Calculated properties

According to DFT-PBEsol, Y3PdCu2 [P4/mmm] has a mean atomic volume of 20.4 Å³ per atom.
According to DFT (r2SCAN), ordered Ra2SrSe1.5S1.5 [C2] has a mean atomic volume of 35.2 Å³ per atom.
At the DFT-PBEsol level, ScZrNi2 [Cmmm] shows a mean atomic volume of 15.6 Å³ per atom.
At the DFT (r2SCAN) level, bct Si [I4/mmm] shows a mean atomic volume of 21.2 Å³ per atom. Experiment gives Si (Fd-3m) a volume of 20.02 Å³/atom (300 K, diffraction).